Computed values

Cu2ZnGeTe4 (I-42m), +1% biaxial strain in the (110) plane / PBEsol / energy difference ΔE with respect to the unstrained lattice: 1.294 meV/atom / mean in-plane normal stress in the tension-positive convention: 0.971 GPa
copper gallium oxide (Pna21) / PBEsol+D3(BJ) (remark: doubtful: the result may owe much to the strain of another method's geometry) / calculated Eg: 0.00 eV; vs measured: band gap = 1.47 eV (powder, diffuse reflectance absorption edge)
SnPb2STe2 (C2/c) / r²SCAN / ΔE relative to the Imm2 configuration: 2.443 meV/atom
Cu3Bi (I4/mmm) / PBEsol (remark: without LO-TO splitting) / highest phonon wavenumber at q = 0 (without LO–TO splitting): 161 cm⁻¹
LuBi (Pm-3m) / SCAN / density of states within about 0.2 eV of the Fermi energy: 0.783 states/eV per atom
CGa4Br6O (R3m), at 1 GPa / r2SCAN+D3(BJ) / mean atomic volume: 27.2 Å³ per atom
Ag2GeTe3 (Cmc21), -3% biaxial strain in the (100) plane / HSE06 / mean atomic volume: 30.6 Å³ per atom
X2-scandium oxyorthosilicate (C2/c), +1.5% biaxial strain in the (001) plane, other dimensions held / HSE06 / calculated smallest direct gap: 6.258 eV
ScRhIn5 (P4/mmm) / WC / density of states within about 0.2 eV of the Fermi energy: 0.327 states/eV per atom
C14H8CuP6O2 (P-1), at 3 GPa / rVV10 / a: 4.145 Å / unit-cell parameter b: 6.928 Å / unit cell dimension c: 12.94 Å / D_calc: 2.169 g cm⁻³ / average nearest-neighbor distance: 1.311 Å
Hf2TiV2Se10 (P-3m1) / LDA / lowest zone-centre optic mode frequency (negative when imaginary): 17.96 cm⁻¹
lead zirconate (R-3c), +1.5% shear strain between [1-100] and [0001] / r²SCAN / strong optical absorption onset E_onset at 10 μm⁻¹: 3.747 eV / reflectance at 589 nm: 19.24 % / index of refraction n for 589 nm light: 2.563 / extinction coefficient k at 589 nm: 0.000 / index of refraction n for 193 nm light: 2.533 / extinction coefficient k at 193 nm: 1.849; vs measured: unstrained PbZrO3 (Pbam): refractive index = 2.18 (at 589 nm, middle principal value)
CsVN2 (Fd-3m), +1% uniaxial strain along [110] / PBEsol / calculated smallest direct gap: 0.549 eV
MgZrRuRh (P-43m) / rev-vdW-DF2 (remark: doubtful: it includes the strain energy of another functional's geometry) / ΔE relative to the F-43m configuration: 3.662 meV/atom
full-Heusler DyPd2Pb / PBEsol / density of states within about 0.2 eV of the Fermi energy: 2.401 states/eV per atom / average electron speed at the Fermi level: 1.288 10⁵ m/s / degree of spin polarisation around EF: -79.43 % / maximum atom-resolved spin moment: 4.727 μ_B
AgCd2GaS2Se2 (Cm) / LDA / calculated Eg: 0.00 eV
In2Al6AsPSb6 (Cm), -3% biaxial strain in the (001) plane / r²SCAN / energy difference ΔE with respect to the unstrained lattice: 20.83 meV/atom / mean in-plane normal stress in the tension-positive convention: -4.015 GPa
RaZn2P2 (P-3m1) / r²SCAN / harmonic average of the effective mass of holes over crystal directions: 0.234 m0
Rh6MnCuGa8 (I4/mmm) / MACE-MPA-0 (machine-learned potential) / ΔEf: -0.53 eV/atom
Mo2AlN (P63/mmc), +2% biaxial strain in the (11-20) plane / r²SCAN / a: 2.864 Å / unit cell dimension c: 14.96 Å / D_calc: 7.421 g cm⁻³ / average nearest-neighbor distance: 2.315 Å / shortest N–X distance (X in the first shell): 2.158 Å / distance from N to its farthest first-shell neighbor: 2.186 Å
Sc4ZrSe (C2/c) / MS1 / density of states within about 0.4 eV of the Fermi energy: 0.943 states/eV per atom
TiNbSi2As2 (P4mm) / HSE06 / calculated Eg: 0.00 eV
Co5Al6 (Immm), +0.8% uniaxial strain along [100] / MEAM (force field) / mean atomic volume: 12.6 Å³ per atom
NbWS4 (P2/m) / HSE06+D3(BJ) (remark: doubtful: it includes the strain energy of another functional's geometry) / ΔEf: -0.89 eV/atom